YAu$_{2}$ intermetallic in I4/mmm, tetragonal
functional: DFT-PBEsol
V/N: 20.3 A^3/atom

KNbO3 in Pm-3m
functional: DFT-PBE
V/N: 13.0 A^3/atom
measured: KNbO3 (P4mm): volume 12.98 Å³/atom (diffraction)

Li$_{8}$GeO$_{6}$ in R-3, rhombohedral, -0.8% biaxial strain in the (0001) plane
functional: PET-OMat-S+D3(BJ) (machine-learned potential)
V/N: 7.8 A^3/atom
measured: unstrained Li8GeO6 (P63cm): volume 9.37 Å³/atom (diffraction)

Ag2CdSiSe4 in I-4
functional: MACE-MPA-0 (machine-learned potential)
V/N: 26.6 A^3/atom

Ta$_{2}$NbW$_{3}$ intermetallic in Cmmm, orthorhombic, +1% biaxial strain in the (001) plane
functional: DFT-r2SCAN
V/N: 17.0 A^3/atom

YScAlN3 in Imm2, +2.4% uniaxial strain along [001]
functional: DFT (LDA)
V/N: 11.4 A^3/atom

Ag$_{6}$ZnTl intermetallic in P4/mmm, tetragonal
functional: PET-OMAD-S (machine-learned potential)
V/N: 17.1 A^3/atom

cobalt nickel silicide CoNi$_{2}$Si$_{6}$ in Cmcm, orthorhombic
functional: PET-OMat-S (machine-learned potential)
V/N: 13.0 A^3/atom

hafnium tungsten carbide HfWC$_{2}$ in R-3m, rhombohedral
functional: PET-OMat-S (machine-learned potential)
V/N: 11.4 A^3/atom

Cu3Au-type Nb$_{3}$Si
functional: DFT-PBEsol
V/N: 16.5 A^3/atom
measured: volume 18.79 Å³/atom (diffraction)

VMo2S3Se3 in P3m1
functional: optB88-vdW
V/N: 19.7 A^3/atom

TiSiC$_{2}$ in P3m1, trigonal, +2.4% biaxial strain in the (0001) plane
functional: RPBE
V/N: 12.3 A^3/atom

NaCl-type copper monoxide
functional: DFT-PBE
V/N: 9.6 A^3/atom
measured: CuO (C2/c): volume 10.13 Å³/atom (diffraction)

hafnium zirconium tin selenide HfZrSn$_{2}$Se$_{8}$ in C2, monoclinic, -3% biaxial strain in the (010) plane
functional: PET-MAD-S 1.6+D3(BJ) (machine-learned potential)
V/N: 30.4 A^3/atom

lithium copper indium telluride LiCuIn$_{2}$Te$_{4}$ in I-4, tetragonal, +2% biaxial strain in the (001) plane
functional: DFT-PBEsol
V/N: 31.3 A^3/atom

hafnium tungsten titanium silicide HfW$_{2}$TiSi$_{8}$ in Amm2, orthorhombic
functional: PW91
V/N: 15.0 A^3/atom

Sn3SiGe2N6 in C2/m
functional: DFT (LDA)
V/N: 11.7 A^3/atom

NaCl-type molybdenum mononitride
functional: DFT-PBEsol
V/N: 9.9 A^3/atom
measured: MoN (P63mc): volume 10.01 Å³/atom (diffraction)

Mo$_{2}$W$_{2}$SSe$_{7}$ in P3m1, trigonal
functional: PBE+D3(BJ)
V/N: 19.4 A^3/atom

LaTaO4 in P-4m2
functional: rSCAN
V/N: 12.5 A^3/atom
measured: LaTaO4 (Cmc21): volume 13.72 Å³/atom (diffraction)

Sn$_{8}$S$_{2}$Se$_{3}$Te$_{3}$ in Pmm2, orthorhombic, -1% biaxial strain in the (010) plane
functional: DFT-PBE
V/N: 29.3 A^3/atom

Ge$_{2}$SbInTe$_{5}$ in P3m1, trigonal
functional: rev-vdW-DF2
V/N: 29.6 A^3/atom

In3P2Sb in C2221
functional: DFT-PBE
V/N: 29.5 A^3/atom

ZrTiO4 in Cm, +0.8% uniaxial strain along [010]
functional: rigid-ion Morse (force field)
V/N: 13.8 A^3/atom

pyrochlore Mn$_{2}$Y$_{2}$O$_{7}$, -0.75% uniaxial strain along [001]
functional: PET-OMat-S+D3(BJ) (machine-learned potential)
V/N: 11.2 A^3/atom
measured: unstrained Mn2Y2O7 (Fd-3m): volume 11.03 Å³/atom (diffraction)

magnesium zinc oxide Mg$_{2}$Zn$_{5}$O$_{7}$ in R3m, rhombohedral, +1% biaxial strain in the (10-10) plane
functional: MACE-MPA-0+D3(BJ) (machine-learned potential)
V/N: 12.2 A^3/atom

Sr2TiN2Cl2 in I4/mmm
functional: SevenNet-0 (machine-learned potential)
V/N: 18.5 A^3/atom

Pb2InNbO6 in P4/mmm
functional: DFT-PBEsol
V/N: 13.7 A^3/atom

TaNbC2 in P-6m2, -0.8% biaxial strain in the (0001) plane
functional: PW91
V/N: 11.5 A^3/atom

HfNbO₄ in P4̄m2, #115, under biaxial strain of +1% in the (001) plane
functional: DFT-PBE
V/N: 11.2 A^3/atom

LaSb$_{2}$As$_{3}$ in P-6m2, hexagonal, +1.5% biaxial strain in the (10-10) plane
functional: PET-OMAD-S (machine-learned potential)
V/N: 26.1 A^3/atom

tantalum tungsten nitride Ta$_{4}$WN$_{5}$ in P-6m2, hexagonal
functional: rev-vdW-DF2
V/N: 10.6 A^3/atom